RhPtRuAl3 (P4mm) was studied in DFT-PBEsol, where its density of states within about 0.2 eV of the Fermi energy equals 0.226 states/eV per atom, its Voigt–Reuss–Hill shear modulus equals 99.86 GPa, its aggregate Young's modulus Y (VRH) equals 259.1 GPa, its second-order elastic constant C11 equals 306.9 GPa, its second-order elastic constant C12 equals 191.1 GPa and its second-order elastic constant C13 equals 135.5 GPa.

Within DFT-PBE, rocksalt NbC is found to have an atomic volume of 11.3 Å³ per atom. In the lab, it shows a volume of 11.16 Å³/atom (diffraction).

Within DFT-PBEsol, TaVMoC2 (R3m) (remark: without LO-TO splitting) is found to have a highest-frequency Γ mode without LO–TO splitting of 676 1/cm.

CdHgSSe (P3m1) was studied in DFT-PBEsol, where its lowest zone-center optical phonon frequency (negative if imaginary) equals 28.00 1/cm.